First-principles data

| Crystal | Symmetry | Functional | Lattice thermal conductivity κ_L in the c direction at 300 K from the phonon BTE with the r2SCAN functional [W/mK] | MFP below which phonons contribute 50% of κ_lat at 300 K (r²SCAN, BTE) [nm] | Relative weight of four-phonon processes in the scattering of heat-conducting phonons at 300 K (r2SCAN Boltzmann transport) [%] | lab value |
|---|---|---|---|---|---|---|
| InGeTe3 | P-31m, #162 | r2SCAN+rVV10 | 0.76 | 35.6 | 7.0 | InGeTe3 (R-3): thermal conductivity 0.75 W/(m K) (polycrystal, 95% dense, 295 K, laser flash) |